First-principles data

According to r2SCAN, Vac_In[0] (12-fold site) in In6 Pd5 in No. 12 (calculated in a cell of 33 atoms) has a mean density of states in a window of roughly ±0.4 eV centred on E_F of 0.359 states/eV per atom.
According to HSE06, the (001) surface of Ta6RhPt5 in Immm (5.9 Å film) has a mean density of states in a window of roughly ±0.2 eV centred on E_F of 0.592 states/eV per atom.
According to r2SCAN+D4, Bi substituting for S (next to 3 Ga) in Ga7AlSe6S2 in P3m1 (1 in 6) has a substitutional energy of 2.63 eV.
According to HSEsol, a (100)-oriented Cd1 Na1 P1 S4 surface in No. 82 (12.8 Å thick film) has an ionization potential (IP) of 6.77 eV.
At the PET-OMat-S (machine-learned potential) level, Vac_N[0] (site 2 of 2) in Mn1 N3 Sr3 in No. 63 (28-atom cell, chemical potentials of the pure elements) shows an E_f of 2.51 eV.
Experiment gives bulk MgSnN2 (alloy, Fm-3m) a band gap of 2.3 eV. At the LDA level, a (100)-oriented orthorhombic magnesium tin nitride surface (11.8 Å thick film) shows a theoretical bandgap of 0.33 eV.
At the PBEsol+D3(BJ) level, a (010)-oriented Hg1 S1 Sn1 surface in No. 11 (9.9 Å thick film) shows a theoretical direct band gap of 0.459 eV.
At the vdW-DF-C09 level, Ag1 Cs2 Li1 Te4 Ti1 in No. 3 (remark: doubtful: it includes the strain energy of another functional's geometry) shows a mixing energy relative to Cs2Li2TiTe4 and Cs2Ag2TiTe4 in the C222 structure of 2.181 meV/atom.